Computed values

Hg2SSe (Cm) / Stillinger-Weber (force field) / cell volume per atom 26.6 Å³ per atom
scheelite-type ZrGeO4 / r²SCAN / cell volume per atom 10.5 Å³ per atom [expt.: volume = 10.41 Å³/atom (diffraction)]